Calculations on SnGe₃ in P6₃mc (uniaxial [0001] strain of -1.5%) with PBE yield an average DOS within approximately ±0.2 eV of the Fermi level of 0.057 states/eV per atom, an energy relative to the unstrained structure of 2.148 meV/atom and a tension-positive uniaxial stress of -1.662 GPa.
Calculations on WVSSe₃ in P3m1 with LDA yield an average DOS within approximately ±0.2 eV of the Fermi level of 0.582 states/eV per atom and a largest local spin magnetic moment μ_spin of 0.001 Bohr magnetons.
With revPBE, we obtain for TiZrN₂ in P4/mmm an average DOS within approximately ±0.2 eV of the Fermi level of 0.407 states/eV per atom and a ⟨v_F⟩ of 7.454 10⁵ m/s.
Calculations on Ru₄TaTi in F-43m (lattice parameters set to TiTaNi₄ values) with rSCAN yield an average DOS within approximately ±0.2 eV of the Fermi level of 0.953 states/eV per atom.
Calculations on CdFeCo₂ in Fm-3m (lattice parameters set to Co₂FeAl values) with PBE yield an average DOS within approximately ±0.2 eV of the Fermi level of 0.738 states/eV per atom, a ⟨v_F⟩ of 2.801 10⁵ m/s, a spin polarization P close to the Fermi level of -48.56 %, a G_Hill of 69.53 GPa, a Hill Young's modulus E_H of 192.8 GPa and a C11 of 312.2 GPa.
Calculations on Nb3MoO6 in R3 (+1% biaxial strain in the (0001) plane, other dimensions held) with r²SCAN yield an average DOS within approximately ±0.2 eV of the Fermi level of 0.669 states/eV per atom, an energy relative to the unstrained structure of 3.245 meV/atom and a half-trace of the in-plane stress tensor (compression negative) of 4.834 GPa.
Calculations on RuPtGeSi in Pm with PBEsol (remark: doubtful) yield an average DOS within approximately ±0.2 eV of the Fermi level of 0.140 states/eV per atom.
With optB88-vdW, we obtain for PtPd₄Fe₅ in P4/mmm (lattice parameters set to Fe₅Co₄Pt values) an average DOS within approximately ±0.2 eV of the Fermi level of 1.204 states/eV per atom, a spin polarization P close to the Fermi level of -75.78 % and a largest local spin magnetic moment μ_spin of 2.733 Bohr magnetons.
With r²SCAN, we obtain for a free-standing 2D crystal of cupric chloride (under an in-plane biaxial strain of +1%) an average DOS within approximately ±0.2 eV of the Fermi level of 1.135 states/eV per atom and a largest local spin magnetic moment μ_spin of 0.000 Bohr magnetons.
With LDA, we obtain for B1 niobium(IV) carbide an average DOS within approximately ±0.2 eV of the Fermi level of 0.353 states/eV per atom, a ⟨v_F⟩ of 8.307 10⁵ m/s, a G_Hill of 227.1 GPa, a Hill Young's modulus E_H of 556.3 GPa, a C11 of 756.9 GPa and a C12 of 126.8 GPa. Experimentally, it has a shear modulus of 198 GPa (room-temperature experiment of Brown et al. 1966), a Young's modulus of 580 GPa, a C11 of 620 GPa (rock salt, single crystal) and a C12 of 200 GPa (rock salt, single crystal).
Calculations on Hf₅C₂N₃ in R-3m (ε_biax = -4.5% in the (0001) plane, all other strains zero) with PBE yield an average DOS within approximately ±0.2 eV of the Fermi level of 0.218 states/eV per atom, an energy relative to the unstrained structure of 106.3 meV/atom and a half-trace of the in-plane stress tensor (compression negative) of -34.38 GPa.
With PBEsol, we obtain for SnGaMo₃Zr₃ in R3 (pressurized to 6 GPa) an average DOS within approximately ±0.2 eV of the Fermi level of 1.080 states/eV per atom.